Calculated properties

At the PBEsol level, Mn3Si (space group Fm-3m) (remark: doubtful) shows a lattice constant a of 5.566 Å, a density of 7.431 g/cm³, a mean distance to the nearest neighbour of 2.410 Å, a shortest distance from Mn to its first shell of neighbours of 2.410 Å and a longest distance from Mn to its first shell of neighbours of 2.410 Å. In the lab, it shows a = 5.715 Å (diffraction) and a density of 6.72 g/cm³.
According to PBEsol, rhombohedral KIn2TiCl6 (space group R3, no. 146) (-3% uniaxial strain along [1-100]) has a lattice constant c of 18.12 Å, a density of 3.056 g/cm³, a mean distance to the nearest neighbour of 2.586 Å, a shortest distance from In to its first shell of neighbours of 3.017 Å and a longest distance from In to its first shell of neighbours of 3.375 Å.